## V2Ru2Ga intermetallic (Cmcm, #63), (1 1 0) surface, t_film = 5.9 Å
DFT-PBEsol results
density of states within about 0.2 eV of the Fermi level: 0.883 states/eV per atom

## VMn2Zn (P4/mmm), (110) surface, 6.2 Å film
DFT (LDA) results
remark: doubtful: it includes the strain energy of another functional's geometry
surface energy: 3.0 J/m2

## Sc3AsS2 (P-3m1), Si substituting for As, 1 in 4
r2SCAN+SOC results
substitution energy: 1.7 eV

## Pd5Cu3 intermetallic (Cmmm, #65), neutral palladium vacancy defect (VPd) (site 2 of 3), 32 atoms per supercell
DFT-PBEsol results
density of states within about 0.4 eV of the Fermi level: 0.941 states/eV per atom

## Y2VIr3 intermetallic (R-3m, #166), neutral yttrium vacancy defect (Va_Y), supercell size: 24 atoms, reference: pure elements
SevenNet-0 (machine-learned potential) results
formation energy: 2.4 eV

## lacunar spinel GaV4S8(0 0 1) surface (F-43m, #216), t_film = 4.8 Å
r2SCAN+rVV10 results
magnetic moment: 0.4 μB/atom

## Sb4O5Cl2 (P2_1/c, #14), bromine substituting for chlorine (BrCl), 1-in-8 replacement
DD-RSH-CAM results
theoretical widest gap near the Fermi level: 4.472 eV
theoretical gap between filled and empty levels: 4.472 eV
observed: undoped Sb4O5Cl2 (monoclinic, P21/c): band gap = 3.37 eV (powder, UV-vis diffuse reflectance)

## cubic tin dioxide (Pa-3, #205), silicon substituting for oxygen (SiO), 1-in-16 replacement
hybrid DFT (HSE06) results
theoretical widest gap near the Fermi level: 1.328 eV
theoretical gap between filled and empty levels: 1.103 eV
observed: SnO2 (P42/mnm): band gap = 3.5 eV (n-type electrode)

## TiAgAl5 (Cm)
MACE-MPA-0 (machine-learned potential) results
volume: 17 Å³/atom

## ordered BaIn2.5Ga1.5 (C222, #21), cadmium substituting for indium (CdIn) (site 2 of 4), 1-in-15 replacement
hybrid DFT (HSE06) results
density of states within about 0.4 eV of the Fermi level: 0.247 states/eV per atom

## Pd5Sn (C2/m), (100) surface, 8.3 Å film
DFT (r2SCAN) results
surface energy: 1.6 J/m2

## chalcopyrite AgGaS2 (I-42d), Na substituting for Ga, 1 in 10
DFT-PBEsol results
substitution energy: 1.8 eV

## Ti2Sn intermetallic (Cmcm, #63), indium substituting for tin (InSn), 1-in-12 replacement
DFT (r2SCAN) results
lattice constant a: 3.614 Å
lattice constant b: 13.77 Å
lattice constant c: 4.413 Å
mean distance from the doped site to its 10 nearest neighbours: 2.926 Å
change in volume per atom: 0.034 %

## TaTi4C5 (I4/m), (001) surface, 4.3 Å film
DFT (r2SCAN) results
work function: 3.6 eV

## Al2In2PAs3 (P3m1, #156), neutral phosphorus antisite on the indium site (PIn) (site 2 of 2), supercell size: 32 atoms, reference: pure elements
PET-OMat-S (machine-learned potential) results
formation energy: 1.6 eV

## ordered Sn0.25Ge1.75Te (Cm, #8)
rVV10 results
density of states within about 0.4 eV of the Fermi level: 0.222 states/eV per atom
shear modulus (Hill average): 17.40 GPa
Young's modulus (Hill average): 44.93 GPa
highest zone-centre vibration of the computed cell: 239.7 cm⁻¹
energy of mixing from Sn2Te and Ge2Te in the Cmcm structure: 17.04 meV/atom
Poisson's ratio (Hill average): 0.291

## Sc3TaCo4 intermetallic (P4/mmm, #123), iron substituting for cobalt (FeCo) (8-fold site), 1-in-16 replacement
DFT-PBEsol results
remark: doubtful
density of states within about 0.4 eV of the Fermi level: 0.733 states/eV per atom
net spin moment of the cell: 5.339 μB
largest spin moment on one atom: 0.561 μB

## PdAuO2 (palladium gold oxide) (P6_3/mmc, #194), indium substituting for gold (InAu), 1-in-8 replacement
DFT (r2SCAN) results
substitution energy: -1.1 eV

## Sc5In3N8 (P2/m), Ti substituting for Sc (site 3 of 4), 1 in 10
DFT-PBEsol results
theoretical widest gap near the Fermi level: 0.926 eV
theoretical gap between filled and empty levels: 0.000 eV

## ZnSe (zinc selenide) (Pmmn, #59), (1 0 0) surface, t_film = 4.0 Å
hybrid DFT (HSE06) results
surface energy: 0.2 J/m2
observed: ZnSe (F-43m): surface energy = 0.6 J/m² ((110) face, fracture energy, fracture experiments)

## Hf8Al intermetallic (I4/mmm, #139)
DFT-PBEsol results
formation energy: -0.1 eV/atom

## Sc2C3N6 (C2/m, #12)
OFR2 results
hole mass (harmonic mean over directions): 1.145 m_e

## Hf5C3Sn2 (C2/m, #12)
optPBE-vdW results
density of states within about 0.4 eV of the Fermi level: 0.281 states/eV per atom

## Na2RuF6 (P-31m)
WC results
density of states within about 0.4 eV of the Fermi level: 0.455 states/eV per atom
spin polarisation near the Fermi level: -99.67 %
largest spin moment on one atom: 1.453 μB

## Zr4CN3(1 1 0) surface (P4/mmm, #123), t_film = 4.6 Å
MVS results
density of states within about 0.2 eV of the Fermi level: 0.438 states/eV per atom

## V2Rh3 intermetallic (Immm, #71)
hybrid DFT (HSE06) results
remark: doubtful: it includes the strain energy of another functional's geometry
formation energy: -0.5 eV/atom

## FrRbCu2Te2 (Cm), (010) surface, 6.5 Å film
PET-MAD-S 1.6 (machine-learned potential) results
surface energy: 0.3 J/m2

## HfTe (P4/nmm), sheet, 3 layers
rVV10 results
density of states within about 0.2 eV of the Fermi level: 0.753 states/eV per atom

## VCoAs (vanadium cobalt arsenide) (Pnma, #62)
PBEsol+DMFT results
largest lasting moment of a d shell in the paramagnet: 0.728 μB
largest instantaneous moment of a d shell: 2.027 μB

## La2Pd2O5 (lanthanum palladium oxide) (P4_2/m, #84)
hybrid DFT (HSE06) results
volume: 14 Å³/atom
observed: volume = 14.05 Å³/atom (diffraction)

## ZrTaV4 (F-43m)
DFT (r2SCAN) results
lattice constant a: 7.217 Å

## MoWGeSi3 (P4/mmm, #123), neutral silicon vacancy defect (VSi) (next to 1 Ge, 4 Mo, 4 Si and 1 W), supercell size: 48 atoms, reference: pure elements
DFT-PBEsol results
formation energy: 2.8 eV